Computed values

According to r2SCAN+rVV10, Ag2PbTe2 [P-3m1] has a formation energy of -0.22 eV per atom. According to DFT (r2SCAN), LuPS [Pnma, No. 62] has a formation energy of -1.70 eV per atom. According to evGW0 from r2SCAN, Ba2TiSi2O8 [P4bm] has a least direct gap by evGW0 of 7.53 eV. According to r2SCAN+rVV10, Y(OH)Se [P6₃mc, No. 186] has a formation energy of -2.20 eV per atom. At the DFT (PBE) level, CePt2Al2 [P4/nmm] shows a largest atomic moment of 0.69 μB, a magnetisation of 0.00 T, a size of the spin polarisation at Fermi level of 0.0 % and a lead of parallel spins over the best other order of -3 meV per magnetic atom. At the DFT (PBE) level, MgSn₂F₆ [Fdd2, No. 43] shows a density of 3.04 g/cm³ and a cohesive energy of 4.29 eV/atom. As measured, NaBF4 (Cmcm) has a volume of 12.11 Å³/atom (diffraction). At the DFT (PBE) level, sodium fluoroborate (NaBF₄) [P3₁21, No. 152] shows a volume of 13.0 Å³ per atom. At the DFT (r2SCAN) level, Cs2Al2As2O7 [Imm2] shows a formation energy of -2.31 eV per atom. According to HSEsol, ordered Mg₀.₈Cd₀.₂S [I4̄, No. 82] has a calculated band gap of 3.90 eV. At the HSEsol level, NaAuSe₂ [P4/mbm, No. 127] shows a calculated least direct gap of 1.48 eV, a density of 6.56 g/cm³ and an energy above competing phases of 41 meV/atom. At the DFT (r2SCAN) level, Cs3LuCl6 [Fm-3m] shows a volume of 39.3 Å³ per atom. At the PBE0 level, strontium bromide iodide (SrIBr) [P4/nmm, No. 129] shows a volume of 35.2 Å³ per atom.